When Cr₄OF₁₁ [P-1] is calculated with r2SCAN+U, the atomic volume is 11.4 Å3/atom.
We ran r2SCAN meta-GGA on Cs₃TiOF₅ [I4mm] and found that its atomic volume is 21.3 Å3/atom.
We ran r2SCAN meta-GGA on La₄CoGa [C2/c] and found that its atomic volume is 29.4 Å3/atom.
We ran r2SCAN meta-GGA on Pd4ZnIn3 [P4/mmm] and found that its atomic volume is 16.6 Å3/atom.
When Y₃Ru₂ [I4/mmm] is calculated with r2SCAN+rVV10, the atomic volume is 22.5 Å3/atom.
When CsLaMgSe₃ [Cmcm] is calculated with r2SCAN+rVV10, the atomic volume is 33.6 Å3/atom.
When Sr₆Lu₂Al₄O₁₅ [C2] is calculated with r2SCAN meta-GGA, the atomic volume is 14.1 Å3/atom.
We ran r2SCAN+rVV10 on FrLaMnSe₃ [Cmcm] and found that its atomic volume is 33.6 Å3/atom.
When C₁₁H₉AgClN₃S [P-1] is calculated with r2SCAN+rVV10, the atomic volume is 11.0 Å3/atom.
When Rb₂SnVI₆ [Fm-3m] is calculated with r2SCAN+U+rVV10, the atomic volume is 41.6 Å3/atom.
When YbMnGe [Pnma] is calculated with r2SCAN meta-GGA, the atomic volume is 20.0 Å3/atom. In the lab, YbMnGe (Pnma) shows a volume of 20.85 Å³/atom (diffraction).
We ran r2SCAN meta-GGA on La₂Pd₂SiAs [P-6m2] and found that its atomic volume is 22.6 Å3/atom.
When TlPu₂Cl₆ [C2/m] is calculated with r2SCAN+U, the atomic volume is 34.6 Å3/atom.
When BaPdScSe₃ [Pnma] is calculated with r2SCAN+rVV10, the atomic volume is 24.8 Å3/atom.
We ran r2SCAN meta-GGA on Ni5ZnP [P4/mmm] and found that its atomic volume is 11.2 Å3/atom.
When Zr₃CBiN [P-3m1] is calculated with r2SCAN meta-GGA, the atomic volume is 16.4 Å3/atom.